Simulation summary

Q: What does r2SCAN give for the neutral N_i defect in CoPtNi2 intermetallic (space group I-4m2) (relative to the pure elements, supercell of 32 atoms) (remark: doubtful)?
A: The formation enthalpy is 1.29 eV.

In the lab, MgZn2O3 (alloy, P63mc) shows a band gap of 3.99 eV (film, optical transmission).
Q: What does HSE06 give for the magnesium zinc oxide MgZn2O3 (space group Cc)?
A: The calculated electronic band gap is 3.23 eV.

Task: estimate the HSE06 result for RhPt2Cu4Ni (space group I4/mmm) (remark: doubtful: it includes the strain energy of another functional's geometry).
Answer: ΔE_f -0.01 eV atom⁻¹

Task: estimate the PBEsol result for a neutral C vacancy in RbAmCO5 (space group P63/mmc) (48-atom cell).
Answer: avg. 1NN radial relaxation around the defect (+ outward, − inward) 0.398 Å and largest displacement of a host atom 0.668 Å